Computed values

Compound; Symmetry; System; measured; Method; Remark; Result
tetragonal Fe2Sr3O5Br2; I4/mmm, tetragonal; -; ordered moment = 4.07 μB (for Fe, 2 K, neutron powder diffraction); DFT (LDA); -; "density of states within about 0.4 eV of the Fermi level 0.357 states/eV per atom; spin polarisation near the Fermi level -25.49 %; largest spin moment on one atom 3.185 μB"
trigonal Nb4CNS2; P-3m1, trigonal; shear strain of +3.6% between the [1-100] and [0001] directions; -; DFT-PBE; -; "density of states within about 0.2 eV of the Fermi level 0.552 states/eV per atom; energy relative to the unstrained cell 5.231 meV/atom; shear stress 3.311 GPa"
orthorhombic Au2RbKO4; Amm2, orthorhombic; -2% equibiaxial strain in (001); -; PBE+D3; doubtful: it relaxed to a cell whose proportions differ from the given one's by over 8%; "energy relative to the unstrained cell 4.871 meV/atom; mean in-plane stress, positive in tension -1.993 GPa"
hexagonal Cd3B2Pb3C2; P-6m2, hexagonal; under 12 GPa; -; PET-OMAD-S (machine-learned potential); -; volume 16.9 Å³/atom
orthorhombic IrPdGeSi; Pmn2_1, orthorhombic; -; -; DFT-PBEsol; -; calculated band gap 0.00 eV
hexagonal La2O2S; P-3m1, trigonal; -1.2% equibiaxial strain in (10-10); "unstrained La2O2S (Ce2O2S type, P-3m1): a = 4.052, c = 6.941 Å; unstrained La2O2S (P-3m1): density = 5.87 g/cm³ (293 K)"; DFT-PBEsol; -; "lattice constant c 6.789 Å; density 5.995 g/cm³; mean distance to the nearest neighbour 2.501 Å; shortest distance from S to its first shell of neighbours 2.983 Å; longest distance from S to its first shell of neighbours 3.009 Å; strain normal to the (10-10) plane 1.086 %"
rhombohedral ordered In0.6Ga0.4P; R3m, rhombohedral; -; -; DFT-PBE; -; calculated band gap 0.70 eV
hexagonal AlBe; P-6m2, hexagonal; under 16 GPa; -; LAK; -; volume 11.1 Å³/atom
monoclinic Mo5W2; C2/m, monoclinic; under 7.5 GPa; -; DFT-PBEsol; -; volume 15.1 Å³/atom
tetragonal ZrTiCa2O6; P4/mmm, tetragonal; -; -; DFT-PBE; -; bulk modulus 165 GPa
rhombohedral SnGe2N4; R3m, rhombohedral; -; -; DFT-PBEsol; -; electron effective mass 0.15 m_e
tetragonal HfZrSr2O6; P4/mmm, tetragonal; -; -; DFT-r2SCAN; doubtful: it includes the strain energy of another functional's geometry; formation energy -3.65 eV/atom
3C-SiC; F-43m, cubic; -; volume = 10.35 Å³/atom (diffraction); SCAN; -; volume 10.3 Å³/atom
TaS2; -; isolated sheet, strained +1% along both in-plane axes; -; SevenNet-0 (machine-learned potential); without LO-TO splitting; highest zone-center phonon 343 cm-1
hexagonal AlYN2; P-6m2, hexagonal; -; -; DFT-r2SCAN; doubtful; hole mass (harmonic mean over directions) 0.298 m_e
trigonal GaInSbBr; P3m1, trigonal; -; -; rev-vdW-DF2; -; density of states within about 0.2 eV of the Fermi level 0.263 states/eV per atom